First-principles data

crystal & space group & system & method & volume [Å³ per atom] & expt. \\
\hline
GaCoHf$_{4}$ & P4/mcc, no. 124 & - & r²SCAN & 18.8 & - \\
Sm2MgS4 & Fd-3m & - & r²SCAN & 26.0 & - \\
SnMgSb$_{2}$ & I$\bar{4}$2d, no. 122 & - & HSEsol & 33.7 & - \\
pyrite-type SiN$_{2}$ & - & - & r²SCAN & 7.3 & - \\
Ga$_{2}$Fe$_{4}$O$_{9}$ & Cc, no. 9 & - & r2SCAN+U & 10.0 & - \\
AgCuAl₂Te₄ & I4̄ & non-spin-polarized & HSE06+D3 & 27.7 & - \\
Al$_{2}$CaO$_{4}$ & P2$_{1}$, no. 4 & - & r2SCAN+rVV10 & 12.6 & Al2CaO4 (P21/c): volume 12.73 Å³/atom (diffraction) \\
CsDyMo2O8 & P2/c & - & r²SCAN & 16.1 & - \\
K₁₆TiSi₇Se₈S₁₆ & Cm & - & r2SCAN+rVV10 & 28.1 & - \\
TaSnS$_{2}$ & P6$_{3}$/mmc, no. 194 & - & r²SCAN & 21.0 & volume 20.49 Å³/atom (diffraction) \\
ZnTbCsSe$_{3}$ & Cmcm, no. 63 & - & r2SCAN+rVV10 & 29.7 & volume 29.93 Å³/atom (153 K, diffraction) \\
In$_{2}$Zr$_{5}$C$_{3}$ & R$\bar{3}$m, no. 166 & - & r²SCAN & 17.3 & - \\
HoAsSe & Pnma, no. 62 & - & r2SCAN+rVV10 & 21.8 & - \\
ZrHf$_{5}$N$_{4}$ & C2/m, no. 12 & - & r²SCAN & 14.0 & - \\
Fe$_{2}$CaO$_{4}$ & Cmcm, no. 63 & - & r2SCAN+U+rVV10 & 10.6 & - \\
Cu3SbTe4 & I-42m & - & r2SCAN+rVV10 & 27.4 & - \\
In$_{3}$AgAs$_{2}$Te$_{2}$ & C2, no. 5 & - & r2SCAN+rVV10 & 30.8 & - \\
AlAuHg$_{2}$Se$_{4}$ & I$\bar{4}$2m, no. 121 & - & r2SCAN+rVV10 & 26.4 & - \\
Au$_{2}$Zr & I4/mmm, no. 139 & - & r²SCAN & 18.8 & - \\
body-centered cubic Zr & - & nonmagnetic calculation & r²SCAN & 22.9 & Zr (Im-3m): volume 23.72 Å³/atom (diffraction) \\
RhFeNb$_{6}$ & Pm$\bar{3}$, no. 200 & - & r²SCAN & 16.9 & - \\
SrSiF6 & R-3m & - & r2SCAN+rVV10 & 11.4 & - \\
InRu$_{6}$Co & P4/mmm, no. 123 & - & r²SCAN & 14.0 & - \\
TbCsSe$_{4}$ & P4/nbm, no. 125 & - & r²SCAN & 29.9 & - \\
Ni$_{23}$Co$_{8}$Fe & P4/mmm, no. 123 & - & r²SCAN & 10.7 & - \\
LaAg$_{7}$K$_{24}$F$_{48}$ & P$\bar{1}$, no. 2 & - & r²SCAN & 16.8 & - \\
Zr6Cu16Al7 & Fm-3m & - & r²SCAN & 14.4 & - \\
BiSr$_{3}$N & P6$_{3}$/mmc, no. 194 & - & r²SCAN & 29.7 & - \\
Rh$_{2}$MgGe & Fm$\bar{3}$m, no. 225 & - & r2SCAN+rVV10 & 13.7 & - \\
ZrHfSb & I4/mmm, no. 139 & - & r²SCAN & 22.3 & - \\
Th$_{3}$Ge$_{2}$ & P4/mbm, no. 127 & - & r²SCAN & 26.6 & volume 26.51 Å³/atom (diffraction) \\
KHoW2O8 & C2/c & - & HSE & 13.1 & - \\